Simulation summary

Formula & Symmetry & Case & Functional & Remark & Result & measured \\
\hline
Ca2N & R-3m, rhombohedral & at 4.5 GPa & DFT (PBEsol) & - & density of states within about 0.2 eV of the Fermi energy 0.326 states/eV per atom; average electron speed at the Fermi level 4.192 10⁵ m/s; polarization-averaged intraband plasma energy 2.762 eV; ω_p (basal plane) 3.282 eV; intraband plasma frequency ω_p (E ∥ c) 1.162 eV; orientationally averaged ρλ figure of merit 29.23 10⁻¹⁶ Ω m² & Ca2N (R-3m) at ambient pressure: plasma energy 2.78 eV (Drude-Lorentz fit to reflectivity) \\
ilmenite TiCdO3 & - & - & DFT (PBE) & - & electron effective mass m* 2.20 mₑ & - \\
Li & Fm-3m, cubic & - & DFT (PBE) & - & incompressibility 14 GPa & Li (phase not stated): bulk modulus 12 GPa (195 K, cubic, from single-crystal elastic constants) \\
WMo3Se5Te3 & P3m1 & - & rVV10 & doubtful: the gap is so narrow that the bands may be inverted & electron effective mass m* 0.75 mₑ & - \\